With r2SCAN+rVV10, we obtain for tetragonal GaSe in I4/mcm a density of 5.33 g/cm³, an energy above the convex hull of competing phases of 208 meV/atom and a cohesive energy E_c of 3.33 eV per atom. In experiments on GaSe (hexagonal), the density is 5.03 g/cm³ (300 K).
Calculations on P as a dilute alloying solute in orthorhombic TiFeGe2 in Pbam with r²SCAN yield a phosphorus heat of solution of -0.84 eV, a ΔH_sol(P) at saturation of 0.62 eV and a P-induced volume change per dopant atom of -4.9 Å^3.
With the study of a defect (r2SCAN, along one configuration coordinate), we obtain for gallium replacing tin in cubic SnS2 in Fd-3m a HR factor of the defect of 24.5 and an acceptor-related photoluminescence bandwidth (room temperature) of 0.45 eV.
With r2SCAN, of the electrons alone, at long wavelengths, we obtain for TeSO4 in Cc an index of refraction (n) of 1.989 and a n_max − n_min of 0.265.
With a fit to the RPA's screening (on r2SCAN's bands), we obtain for tetragonal Zn2GeS4 in I-42m a screening parameter μ of 1.27 Å⁻¹.
With r²SCAN, we obtain for orthorhombic Ca2AuN in Cmcm an average volume per atom of 19.6 Å^3/atom. Experimentally, it has a volume of 19.89 Å³/atom (diffraction).
Calculations on tetragonal SrPr4Sn15 in P4/mmm (temperature: 1200) with PET-OMat yield a CTE anisotropy Δα (max − min over a, b and c) between 300 K and 1200 K, from MD using a universal MLIP of 20.9 10⁻⁶/K.
With r²SCAN, we obtain for wolframite-type ScTaO4 a formation energy of -3.48 eV per atom.
Calculations on hexagonal SrMg2Cu9 in P6_3/mmc with r²SCAN yield an average volume per atom of 14.8 Å^3/atom.
With r²SCAN, we obtain for Zr5MoZn4 in P4/mmm a formation energy of -0.27 eV per atom.
With an optimally tuned hybrid (PBE-based), we obtain for monoclinic CaSnGeO5 in C2/c a tuned short-range Fock exchange fraction α of 27.0 % and a position variance ⟨r²⟩ − ⟨r⟩² of the tuning Wannier function of 0.93 Å².
Calculations on rhombohedral Ba2SrTeO6 in R-3 with r2SCAN+U, scaled to measurement yield a r²SCAN+U emission energy E_em of Mn²⁺ of 2.39 eV.
Calculations on a neutral O vacancy in Mn2FeCr3O8 in R-3m (O-rich) with r2SCAN+U yield an energy of formation of 5.35 eV.
Calculations on rhombohedral ZrTa2C2(0001) in R-3m with r²SCAN yield an E_surf of 3.01 J/m^2.
With r²SCAN, we obtain for chlorine in an interstitial position in cubic Co7NiSi16 in Fm-3m (remark: with one Ni atom pushed out of its site, with the framework broken) a binding energy of a single interstitial Cl atom of -3.58 eV.
With r²SCAN, we obtain for interstitial Zn in LaPd2Al10 in Fmmm a Δμ_tot of the cell upon incorporation of a single Zn atom of 0.00 Bohr magnetons.
Calculations on orthorhombic TmCoGe(201) in Pnma with r²SCAN yield an E_surf of 1.59 J/m^2.
Calculations on monoclinic MgNiSi2O6 in C2/c with r²SCAN yield an average volume per atom of 10.0 Å^3/atom.
Calculations on tetragonal Y2MgNi2(301) in P4/mbm (without spin polarization) with r²SCAN yield an E_surf of 1.24 J/m^2.
With r2SCAN (on a learned potential's structures, which DFT didn't relax again where its forces were small, with any size correction from that potential's own relaxations), we obtain for CaGeO3 perovskite in Pnma (ion: Cu, by: interstitial, directions: 1) a lowest energy barrier for long-range migration of interstitial Cu of 0.662 eV.
With r²SCAN, we obtain for trigonal Sc9Mg3O2 in P-3m1 a formation energy of -0.92 eV per atom.
Calculations on rhombohedral Ti2NbC2 in R-3m with r²SCAN yield a density of 5.67 g/cm³, an energy above the convex hull of competing phases of 62 meV/atom, a cohesive energy E_c of 6.98 eV per atom and a Fermi-level density of states of 0.48 per eV per atom.
Calculations on monoclinic Li2Ni3AlO6 in C2 with r²SCAN yield a net spin moment of 0.00 μB/atom.
Calculations on Ba2Ag12In7 in P-6 with r²SCAN yield a bulk modulus B_0 of 64 GPa.
Calculations on spinel ZnCo2O4 with r2SCAN, quasi-harmonic to first order yield an α_V/3 at 300 K (r2SCAN) of 4.9 10⁻⁶/K, an average linear thermal expansion coefficient from 300 to 1000 K calculated with r2SCAN of 6.6 10⁻⁶/K, a mode-averaged Grüneisen parameter at 300 K calculated with the r²SCAN functional of 1.08 and a constant-volume thermal pressure coefficient at 300 K from the r2SCAN functional of 3.29 MPa/K.
With r2SCAN+U+rVV10, we obtain for monoclinic Ca2TiWO6 in P2_1/c a density of 5.87 g/cm³ and an energy above the convex hull of competing phases of 39 meV/atom.
Calculations on orthorhombic MgGa2Al in Pnma with r2SCAN+rVV10 yield a formation energy of -0.06 eV per atom.
With a hybrid's calculation of manganese's light (HSE06 ΔSCF on r2SCAN+U's structure, scaled to measurement), we obtain for tetragonal Cd2SiS4 in I-42m a Mn²⁺ emission energy of 1.901 eV.
With r²SCAN, we obtain for tetragonal V3Cr2 in I4/mmm a G of 58 GPa and a modulus of elasticity in tension of 156 GPa.
With r²SCAN, we obtain for orthorhombic HfZrN(130) in Pmn2_1 an E_surf of 2.28 J/m^2.
With r2SCAN, harmonic, we obtain for half-Heusler ZrNiSn in F-43m a softest optical mode frequency at the Γ point (r2SCAN, negative for an unstable mode) of 197 cm⁻¹, a maximum Γ-point phonon frequency ω_max (r²SCAN, no non-analytic term correction) of 226 cm⁻¹, a lowest r2SCAN phonon frequency at zone-boundary points q = G/2 (negative if imaginary) of 98 cm⁻¹, a max. imag. phonon freq. (r2SCAN, listed as negative, 0 if none) of 0 cm⁻¹, a maximum phonon energy ħω_max (r²SCAN) of 256 cm⁻¹ and a centre of gravity of the r²SCAN vibrational density of states of 175 cm⁻¹.
With r2SCAN+U+rVV10, we obtain for tetragonal Cs2NiO2(110) in I4/mmm an E_surf of 0.26 J/m^2.